First-principles data

According to PBE0, SrHfO3 in R-3 has a net magnetic moment μ of 0.0 μB/atom.
According to r2SCAN, Fe3Al3O6(BO3)2 in P2_1/m, no. 11 has a net magnetic moment μ of 0.0 μB/atom.
According to a Pourbaix diagram (r²SCAN+rVV10, with tabulated energies of ions and oxides), Hg3Te2Se in P3_112, no. 151 has a highest atomic fraction in aqueous or gaseous species (excluding O and H atoms) at pH 1 over the potential range −0.7 to 0.7 V of 67 %, a volume of oxygen-bearing solid products relative to the original volume at the maximum Pourbaix decomposition energy (pH 1, −0.7 to 0.7 V) of 0.0 and a maximum Pourbaix decomposition energy at pH 1 from −0.7 to 0.7 V of 0.38 eV/atom.
According to PBE, PdTa2S5 in C2/m, no. 12 has a formation energy of -0.9 eV/atom.
At the r²SCAN+U level, Li3Cu3Mn2O10 in C2/m shows a V/N of 10 Å3/atom.
According to PBE, Na4NpO5 in I4/m has a V/N of 14 Å3/atom. Measurements on it find a volume of 13.10 Å³/atom (298 K, diffraction).
According to r²SCAN+rVV10, BaSrI4 in P4/mmm has a net magnetic moment μ of 0.0 μB/atom.
At the PBE level, WMoRe2 in P4/mmm shows a net magnetic moment μ of 0.0 μB/atom.
According to r2SCAN, BaSr2TeO6 in I-4, no. 82 has a calculated density of 5.78 g/cm3 and a cohesive energy of the solid of 5.03 eV/atom.
At the r2SCAN level, BaZnRuO5 in P-1, no. 2 shows a net magnetic moment μ of 0.2 μB/atom.
According to r²SCAN+U, Cs2AgMnF6 in I4/mmm, no. 139 has a maximum local moment m_max of 3.34 Bohr magnetons, a magnetization of 0.27 T and an energy gain of the FM state over the most stable alternative spin configuration of 5 meV per magnetic atom.
According to PBE, RhPt3Zn4 in Im-3m has a V/N of 14 Å3/atom.
According to r2SCAN, Li3NiFeO5 in C2, no. 5 (remark: the magnetic order is undecided) has a net magnetic moment μ of 0.0 μB/atom.
According to PBEsol, RbK5O3 in P4/nmm has a formation energy of -1.0 eV/atom.
According to r2SCAN, Ni8FeS8 in Fm-3m, no. 225 has a net magnetic moment μ of 0.0 μB/atom.
According to r2SCAN, TaVMn in Imma, no. 74 has a net magnetic moment μ of 0.0 μB/atom.
According to HSEsol, SiPN in Pm, no. 6 has a V/N of 14 Å3/atom.
According to HSE06, LiBe2(BO3)F2 in C2, no. 5 has a calculated smallest direct band-gap energy E_g,dir of 8.65 eV.
At the r2SCAN level, CaLa3Co3C3 in Amm2, no. 38 shows a net magnetic moment μ of 0.0 μB/atom.
At the r2SCAN level, Pa4UOs3 in Im-3m shows a maximum local moment m_max of 1.05 Bohr magnetons, a magnetization of 0.10 T, an abs(P(E_F)) of 14 % and an energy gain of the FM state over the most stable alternative spin configuration of 31 meV per magnetic atom.
According to r²SCAN+U, Ba2AlMoO6 in I4/mmm, no. 139 has a calculated density of 6.54 g/cm3 and an energy above the lowest-energy combination of other phases of 51 meV per atom.
At the r2SCAN level, CoFe3O6 in R32, no. 155 shows a V/N of 10 Å3/atom.
At the PBEsol+DMFT at 600 K, paramagnetic level, inverse trirutile Cr2WO6 in P4_2/mnm, no. 136 (double counting: following, kelvin: 600) shows a calculated energy gap of the paramagnetic state from dynamical mean-field theory of 1.6 eV, a largest long-lived local moment of the paramagnet along a single axis from dynamical mean-field theory of 2.9 Bohr magnetons and a largest equal-time local moment ⟨m_z²⟩^(1/2) from dynamical mean-field theory (DMFT) of 3.06 Bohr magnetons.
At the r²SCAN+U level, YMoO3 in R3c, no. 161 shows a maximum local moment m_max of 1.70 Bohr magnetons, a magnetization of 0.00 T and an energy gain of the FM state over the most stable alternative spin configuration of -48 meV per magnetic atom.
According to r2SCAN, Co2Ni3Zn5 in P4/mmm, no. 123 has a formation energy of -0.1 eV/atom.
According to r²SCAN+U, SrFeO3 in R-3m, no. 166 has a V/N of 12 Å3/atom.
At the r²SCAN0 level, Na2CaBe2F8 in C2/c, no. 15 shows a formation energy of -3.6 eV/atom.
According to r2SCAN, LiAgO in I4/mmm has a calculated density of 5.49 g/cm3, an energy above the lowest-energy combination of other phases of -6 meV per atom and a cohesive energy of the solid of 3.55 eV/atom.
At the HSE06 level, CsPbInSe3 in Cmcm, no. 63 shows a calculated E_gap of 1.5 eV.
According to HSEsol, LuAgS2 in R-3m, no. 166 has a calculated smallest direct band-gap energy E_g,dir of 3.33 eV, a calculated density of 7.15 g/cm3 and an energy above the lowest-energy combination of other phases of 32 meV per atom.
At the r2SCAN level, MnRhAs in Pnma, no. 62 shows a V/N of 15 Å3/atom. Experimentally, MnRhAs (P-62m) has a volume of 15.02 Å³/atom (diffraction).
According to r2SCAN, YbNiH6 in R-3m has a calculated E_gap of 0.0 eV.